Simulation summary

compound, space group, case, experimental value, method, result
Mg₂Cd₃TeS₄, "I4̄m2, tetragonal", -, -, r2SCAN's bands fitted to HSE06's (with spin-orbit coupling), "energy gap Eg of the band structure used, at the HSE06+SOC level 1.68 eV"
TbFe2Ge2, I4/mmm, -, -, "r2SCAN+DMFT at 600 K with a fixed double counting, paramagnetic, from the conductivity under 0.5 eV", plasma energy ħω_p from σ1(ω) below 0.5 eV in dynamical mean-field theory 3.33 eV
Hg2ZnTe2S, Cmc21, (310) surface, -, r2SCAN+rVV10, surface energy γ 0.29 J m-2
BaSr₂O, "Fd3̄m, cubic", -, -, "r2SCAN, with independent particles", film extinction coefficient at 193 nm 0.60; refractive index n of the film at 193 nm 0.92
tetragonal lanthanum vanadate, -, -, "LaVO4 (P21/c): optical gap 3.4 eV (roughly, from a Tauc plot that assumes an indirect gap, at room temperature, by diffuse reflectance, on a polycrystal)", HSE06 hybrid DFT, calculated bandgap 4.68 eV
huntite-type yttrium gallium borate, "R32, rhombohedral", (112̄3) surface plane, -, r2SCAN meta-GGA, surface energy γ 1.16 J m-2
Pt₂Sc₂O₇, "Fd3̄m, cubic", -, -, HSE06 hybrid DFT, calculated bandgap 3.56 eV
Cd₂GeSiAs₄, "I4̄, tetragonal", (102) surface plane, -, r2SCAN+rVV10, surface energy γ 0.76 J m-2